r²SCAN gives Hf5Co in Cmmm a cell volume per atom of 20.0 A^3/atom. OFR2 gives MoPd in R-3m a cell volume per atom of 14.9 A^3/atom. GGA-PBEsol predicts that Hg4SSeTe2 in P1 has a cell volume per atom of 30.8 A^3/atom. LDA predicts that HfIr7 in Fm-3m has a cell volume per atom of 14.2 A^3/atom. r2SCAN+D3(BJ) predicts that TiV3In2Si2 in P3m1 has a cell volume per atom of 16.9 A^3/atom. PET-OMat-S (machine-learned potential) predicts that SiCoGe in Pnma (+2% uniaxial deformation along [010]) has a cell volume per atom of 14.5 A^3/atom. r2SCAN+SOC predicts that Y3Cu4Al2 in C2/m has a cell volume per atom of 19.0 A^3/atom. r²SCAN predicts that orthoenstatite-type MgGeO3 (biaxially strained by -1.5% in the (001) plane) has a cell volume per atom of 11.1 A^3/atom. As measured, unstrained MgGeO3 (C2/c) has a volume of 10.88 Å³/atom (293 K, diffraction). MACE-MPA-0 (machine-learned potential) predicts that YFe2GeP in I4mm (-1.2% uniaxial strain along [110]) has a cell volume per atom of 14.7 A^3/atom. PET-OMat-S (machine-learned potential) predicts that Cs2RbRhO6 in Fm-3m has a cell volume per atom of 20.9 A^3/atom. PET-OMat-S (machine-learned potential) predicts that Co3Ga2Ge2 in R-3m has a cell volume per atom of 13.2 A^3/atom. MACE-MPA-0+D3(BJ) (machine-learned potential) gives CdCu2I4 in I-42m a cell volume per atom of 31.9 A^3/atom.